DFT results

Sc3InN4 in R-3m, (11-20) slab, 8.0 Å thick film by PBE0 → electron affinity 2.40 eV
BaSr2Ti3O9 in P4/mmm, neutral O interstitial (O_i), supercell of 30 atoms by HSE06 → theoretical widest gap near the Fermi level 3.151 eV, theoretical gap between filled and empty levels 3.151 eV
TaWMo2 in Cmm2, (010) slab, 6.8 Å thick film by r2SCAN → work function 4.77 eV
Sc2Al in P6_3/mmc by LDA → density of states within about 0.2 eV of the Fermi level 1.266 states/eV per atom
SnSe2 in P6_222, (10-11) slab, 10.1 Å thick film by r²SCAN+D3(BJ) (remark: doubtful: the cells may differ in a second way, such as a distortion that only some of them made, so their differences needn't come from the stated change) → ionization potential 6.21 eV
Fe2Co2Ni in C2/m by PET-OMat-S (machine-learned potential) → lowest optical phonon at the zone centre (negative if imaginary) 106.8 cm⁻¹
Hf2MnCo in P4/mmm by PBEsol → density of states within about 0.2 eV of the Fermi level 0.576 states/eV per atom, mean Fermi velocity 2.755 10⁵ m/s
In2TeSe in P4/mmm, neutral Se interstitial (Se_i), supercell of 32 atoms by LDA → density of states within about 0.4 eV of the Fermi level 0.408 states/eV per atom
ZnSiN2 in P3m1 by HSE06@PBE → theoretical smallest direct gap 2.251 eV
ZrHfO4 in P2_1/m, (010) slab, 5.2 Å thick film by PBE → ionization potential 5.34 eV
ZnCdSc4O8 in R3m by MACE-MPA-0 (machine-learned potential) → shear modulus (Hill average) 49.79 GPa, Young's modulus (Hill average) 130.5 GPa, elastic constant C11 242.8 GPa, elastic constant C12 100.7 GPa, elastic constant C13 59.05 GPa, elastic constant C33 151.2 GPa
Al5GaN6 in P31m, (10-10) surface, 4.7 Å film by HSE06@PBE → theoretical smallest direct gap 3.161 eV
SnSiO4 in Cmmm, (010) slab, 16.1 Å thick film by HSE06@PBE → theoretical band gap 3.23 eV
Ti2SeS in Imm2, (100) slab, 10.0 Å thick film by PBE → surface energy 1.36 J/m2
GeSiP2, sheet by PBEsol → ionization potential 5.74 eV
CaAg4Bi2 in R-3m, neutral Bi interstitial (Bi_i), supercell of 28 atoms by PBE → density of states within about 0.4 eV of the Fermi level 0.250 states/eV per atom
BiSbSe3 in R3m, sheet, 2 layers thick by PBE+D3(BJ) (remark: doubtful) → ionization potential 5.42 eV
GaTe in I4/mcm by PBE → volume 28.5 Å³/atom [experiment: GaTe (C2/m): volume = 29.94 Å³/atom (diffraction)]
AuAg3 in R-3m, (11-20) slab, 8.8 Å thick film by PBE → surface energy 0.86 J/m2
orthorhombic NiGe in Pnma, (100) slab, 8.1 Å thick film by PBE → density of states within about 0.2 eV of the Fermi level 0.574 states/eV per atom
Li2BaMgP2O8 in P-3, Ge replacing P (GeP), 1/6 substitution by revPBE → net spin moment of the cell 1 μB, largest spin moment on one atom 0.459 μB
RuCuAl4 in I422, (100) slab, 5.9 Å thick film by PBEsol → work function 4.27 eV
V6BiSb3 in R3m by r2SCAN → formation energy -0.11 eV/atom
Na3BiO4 in I-42m, (100) slab, 7.9 Å thick film by r2SCAN → electron affinity 5.03 eV
GaAlSb2 in P3m1, (11-20) slab, 8.8 Å thick film by PBEsol → electron affinity 4.02 eV
CsRbKScH6 in F-43m by AM05 → theoretical band gap 2.77 eV
willemite-II Si3N4, C replacing N (CN), 1/16 substitution by PBE → largest spin moment on one atom 0.346 μB
hexagonal antiperovskite LiBa3N, neutral N vacancy (VN), supercell of 30 atoms by r2SCAN → mean outward shift of the defect site's first shell of neighbours 0.230 Å, largest shift of a host atom 0.240 Å
AuAlAsBr in Cc, (010) slab, 9.1 Å thick film by r²SCAN+D4 (remark: doubtful: it includes the strain energy of another functional's geometry) → surface energy 0.42 J/m2
Sr3CaPd4In2 in P1 by PBEsol → volume 24.3 Å³/atom
Mg2SnBr6 in C2/m by r²SCAN+D3(BJ) (remark: doubtful: it includes the strain energy of another functional's geometry) → formation energy -1.58 eV/atom
Si4C3Ge in P-4m2, B replacing C (BC) (site 2 of 2), 1/12 substitution by PBEsol → substitution energy 0.15 eV